First-principles data

GeSi4C4Sn in P3m1, trigonal, -1% (10-10) biaxial strain; GFN1-xTB (tight binding); electronic density of states near the Fermi level (within about 0.2 eV): 0.054 states/eV per atom; E_strained − E_unstrained: 2.805 meV/atom; mean in-plane stress (negative in compression): -3.422 GPa
Ge2Ga2Te5 in P-3m1, trigonal; LDA; electronic density of states near the Fermi level (within about 0.2 eV): 0.434 states/eV per atom
Ir3Fe in Pm-3m, cubic; LDA; electronic density of states near the Fermi level (within about 0.2 eV): 1.071 states/eV per atom
ε-ZrH2; LDA; electronic density of states near the Fermi level (within about 0.2 eV): 0.216 states/eV per atom; Fermi-surface average of vF: 4.325 10⁵ m/s
PtGe4 in P4/nbm; PBE (remark: doubtful); electronic density of states near the Fermi level (within about 0.2 eV): 0.395 states/eV per atom
TiTe2 in R3m, rhombohedral; rev-vdW-DF2 (remark: doubtful); electronic density of states near the Fermi level (within about 0.2 eV): 0.538 states/eV per atom
ZnSe in P63/mmc, hexagonal; PBE; electronic density of states near the Fermi level (within about 0.2 eV): 0.093 states/eV per atom; energy relative to zinc blende: 319.1 meV/atom
MoZrN2 in P-3m1, trigonal; r2SCAN; electronic density of states near the Fermi level (within about 0.2 eV): 0.307 states/eV per atom; Fermi-surface average of vF: 3.588 10⁵ m/s
Nb3ZrSi2Ge2 in Pmm2, orthorhombic; r2SCAN; electronic density of states near the Fermi level (within about 0.2 eV): 0.452 states/eV per atom
Fe in Fm-3m, cubic; revPBE (remark: doubtful); electronic density of states near the Fermi level (within about 0.2 eV): 1.780 states/eV per atom; Fermi-surface average of vF: 3.491 10⁵ m/s; modulus of rigidity (Hill average): 165.3 GPa; VRH Young's modulus: 412.1 GPa; elastic tensor component C11: 403.9 GPa; elastic tensor component C12: 204.4 GPa [experiment: Fe (bcc, Im-3m): shear modulus = 81 GPa, Young's modulus = 211 GPa]
TaVMoC2 in R3m, +4.5% uniaxial strain along [1-100], other dimensions held; PBE; electronic density of states near the Fermi level (within about 0.2 eV): 0.691 states/eV per atom; E_strained − E_unstrained: 29.29 meV/atom; axial stress under uniaxial loading (tensile positive): 17.29 GPa
Co3Mn in C2/m, monoclinic; PBEsol; electronic density of states near the Fermi level (within about 0.2 eV): 1.702 states/eV per atom; Fermi-surface average of vF: 1.857 10⁵ m/s; spin polarization P close to the Fermi level: 11.15 %; maximum site-projected spin moment: 1.746 μ_B [experiment: Co0.75Mn0.25 (alloy, Fm-3m): ordered moment = 0.6 μB (for Co, average moment)]
TaHfN2 in P-6m2, hexagonal, under 2 GPa; PBEsol; electronic density of states near the Fermi level (within about 0.2 eV): 0.318 states/eV per atom; Fermi-surface average of vF: 5.006 10⁵ m/s
ReSnSe4 in P-6m2, hexagonal, +2.4% shear deformation between [11-20] and [1-100]; rev-vdW-DF2; electronic density of states near the Fermi level (within about 0.2 eV): 0.563 states/eV per atom; E_strained − E_unstrained: 0.720 meV/atom; shear stress component: 0.464 GPa
Ga5InP4 in R3m, rhombohedral; r²SCAN+rVV10; electronic density of states near the Fermi level (within about 0.2 eV): 0.060 states/eV per atom
Cd2SSe in P4/mmm, tetragonal; PBE (remark: doubtful); electronic density of states near the Fermi level (within about 0.2 eV): 0.089 states/eV per atom
GaSbSe3, nanosheet, ε_biax = +3% in plane; LDA (remark: doubtful); electronic density of states near the Fermi level (within about 0.2 eV): 0.262 states/eV per atom
CoFe3B4 in Pm, monoclinic, -2% [001] uniaxial strain; PBE; electronic density of states near the Fermi level (within about 0.2 eV): 0.726 states/eV per atom; spin polarization P close to the Fermi level: -74.12 %; maximum site-projected spin moment: 1.242 μ_B; E_strained − E_unstrained: 2.394 meV/atom; axial stress under uniaxial loading (tensile positive): -4.654 GPa
NbTaVC3 in P3m1, trigonal; PBEsol; electronic density of states near the Fermi level (within about 0.2 eV): 0.404 states/eV per atom
Co2RuSi6 in P-3m1, trigonal; PBEsol; electronic density of states near the Fermi level (within about 0.2 eV): 0.354 states/eV per atom
CaF2-type CoSi2, -0.5% [111] uniaxial strain; LDA; electronic density of states near the Fermi level (within about 0.2 eV): 0.332 states/eV per atom; Fermi-surface average of vF: 7.691 10⁵ m/s; E_strained − E_unstrained: 0.262 meV/atom; axial stress under uniaxial loading (tensile positive): -1.402 GPa
VMoC2 in R-3m, rhombohedral; PBEsol; electronic density of states near the Fermi level (within about 0.2 eV): 0.557 states/eV per atom; Fermi-surface average of vF: 5.154 10⁵ m/s; direction-averaged Drude plasma frequency: 6.782 eV; free-carrier plasma energy in the ab plane: 6.803 eV; c-axis unscreened plasma energy: 6.738 eV; orientation-averaged ρλ product: 6.004 10⁻¹⁶ Ω m²
Nb6CN2 in P312, trigonal; PBE; electronic density of states near the Fermi level (within about 0.2 eV): 0.330 states/eV per atom
NiCoRuGe6 in P3m1, trigonal; SCAN; electronic density of states near the Fermi level (within about 0.2 eV): 0.425 states/eV per atom